GeSi₅ (P3m1, #156); PET-MAD-S 1.6 (machine-learned potential); lowest optical-branch frequency at the BZ center (negative for an imaginary mode): 58.06 cm^-1
CaVOF4 (Fdd2); PBE+U; volume: 15.4 A^3/atom
Li₂Se₂V (Fmm2, #42), -2% biaxial strain in the (001) plane; PBEsol; N(E) within ~0.2 eV of E_F: 0.533 states/eV per atom; spin polarization near the Fermi level: 88.66 %; maximum local spin moment: 2.398 μ_B; elastic strain energy: 3.755 meV/atom; avg. in-plane stress (+ = tension): -1.411 GPa
BrC₂IY₂, isolated sheet; MACE-MPA-0 (machine-learned potential); heat of formation: -1.10 eV per atom
GeMg₄O₈Si (P3m1, #156); r2SCAN; heat of formation: -2.80 eV per atom
H₂O₂Zn, isolated sheet, +2% biaxial strain in its plane; r2SCAN (remark: without LO-TO splitting); highest-frequency Γ mode without LO–TO splitting: 3858 cm^-1
GeMg₂O₆Si (R3, #146); GW (G₀W₀@PBEsol); calculated minimum vertical band gap: 6.983 eV
LuO₆Sc₂Y (P4/mmm, #123); WC (remark: doubtful: it includes the strain energy of another functional's geometry); heat of formation: -3.10 eV per atom
Ge₃SiSn₄ (Cm, #8); optB88-vdW; N(E) within ~0.2 eV of E_F: 0.102 states/eV per atom
Al₂AsGa₂P₃ (Pm, #6), at 1 GPa; PBEsol; d_max from Ga to its first coordination shell: 2.435 Å; ΔV/V: -1.181 %
NaLiCoF4 (P4122); PBE+U; maximum local spin moment: 2.790 μ_B
Ge₂Pb₃Sn (P3m1, #156); PET-MAD-S 1.6 (machine-learned potential); Hill-averaged shear modulus G_H: 17.20 GPa; E_Hill: 45.41 GPa; C11: 66.98 GPa; C12: 31.28 GPa; C13: 28.15 GPa; C33: 69.76 GPa
CoPd₃ (C2/c, #15); LDA; N(E) within ~0.2 eV of E_F: 1.212 states/eV per atom; spin polarization near the Fermi level: -65.39 %; maximum local spin moment: 1.972 μ_B; vs expt.: CoPd3 (alloy, Fm-3m): ordered moment 2 μB (for Co, neutron diffuse scattering)
monoclinic O₃W (P2₁/c, #14), -1% biaxial strain in the (001) plane; PBEsol; d_max from O to its first coordination shell: 2.011 Å; ε_zz (z normal to the (001) plane): 0.557 %
BO₃Sc (Pmmn, #59); PBE; lowest optical-branch frequency at the BZ center (negative for an imaginary mode): 149.3 cm^-1
MoReS3Te (P3m1); LDA (remark: doubtful: it includes the strain energy of another functional's geometry); heat of formation: -0.57 eV per atom
Zn2STe (P3m1), P3m1 order with 38% unlike pairs; LDA; heat of formation: -0.60 eV per atom
Ge₉Sn (Imm2, #44); GFN1-xTB (tight binding); bulk modulus B: 69 GPa
Mo₂Si₆W (C222, #21), -1.5% uniaxial strain along [010]; PBEsol (remark: without LO-TO splitting); highest-frequency Γ mode without LO–TO splitting: 424 cm^-1
Ge₃SSeTe (P3m1, #156); PBEsol; lattice parameter a: 3.957 Å; cell parameter along the c axis: 9.889 Å; mass per unit volume: 5.654 g/cc; mean NN distance: 2.689 Å
O₁₃V₆ (C2/m, #12), -1.5% biaxial strain in the (001) plane, other dimensions held; PBE (remark: doubtful); elastic strain energy: 7.878 meV/atom
Co₃Fe₃Ni₄ (P4mm, #99), -1% uniaxial strain along [001]; PBE; volume: 11.1 A^3/atom
InO₆Sc₂Y (R3, #146); LDA; CBM effective mass: 0.52 m₀
As₂In₃P (Pmm2, #25), -1% biaxial strain in the (001) plane; MACE-MPA-0 (machine-learned potential); lowest optical-branch frequency at the BZ center (negative for an imaginary mode): 37.39 cm^-1